MnCd2S3 (P63mc, no. 186)
functional: WC
remark: not the ground state
largest spin moment on one atom: 4.537 μB

FeCaOTe (P21/m, no. 11), at the lattice parameters of CaFeOSe
functional: TASK
largest spin moment on one atom: 3.523 μB

RuBr3 (C2/m)
functional: HSE06 hybrid DFT
largest spin moment on one atom: 0.853 μB
experiment: RuBr3 (BiI3-type honeycomb, R-3): ordered moment 0.74 μB (for Ru, 3 K, neutron powder diffraction)

ErOF (P4/nmm)
functional: DFT-LDA
largest spin moment on one atom: 2.842 μB

CoCu2In2 (P3m1)
functional: PBEsol+SOC
remark: doubtful
largest spin moment on one atom: 0.402 μB

Fr2MoAgCl6 (Fm-3m), on the lattice of Fr2MoAgBr6
functional: HSE06 hybrid DFT
largest spin moment on one atom: 2.375 μB

Ni2SiO4 (Fd-3m, no. 227), (111)-plane biaxial strain: +3%, cell clamped out of plane
functional: r2SCAN0
largest spin moment on one atom: 1.770 μB
experiment: Ni2SiO4 (Pnma): ordered moment 2.08 μB (for Ni, the larger of two sites' moments, at 2 K, by neutron diffraction, on a powder)

FeRbS2 (C2/c, no. 15), at the lattice parameters of RbFeSe2
functional: r2SCAN+rVV10
largest spin moment on one atom: 3.527 μB

Fe2SnI6 (C2/m, no. 12)
functional: rVV10
largest spin moment on one atom: 3.440 μB

ZnCoPb2O2Se2 (P3m1, no. 156)
functional: HLE17
remark: not the ground state
largest spin moment on one atom: 2.438 μB

VCa5O6 (C2/m, no. 12), +2% strain along [010], no Poisson relaxation
functional: vdW-DF-C09
remark: not the ground state
largest spin moment on one atom: 2.530 μB

EuC2 (I4/mmm)
functional: HSE12s
largest spin moment on one atom: 6.919 μB

TaTiO4 (I41md, no. 109)
functional: SCAN
largest spin moment on one atom: 0.804 μB

hexagonal Gd2O3, under +3.38% shear between [1-100] and [0001]
functional: GGA-PBEsol
largest spin moment on one atom: 6.838 μB
energy relative to the unstrained cell: 3.935 meV/atom
shear stress: 2.699 GPa

ScFeB2O6 (R-3)
functional: HSE06 hybrid DFT
remark: not the ground state
largest spin moment on one atom: 4.250 μB

CoNaO2 (P4/nmm, no. 129)
functional: r2SCAN+SOC
remark: not the ground state
largest spin moment on one atom: 2.969 μB
largest orbital moment on one atom, in size: 0.073 μB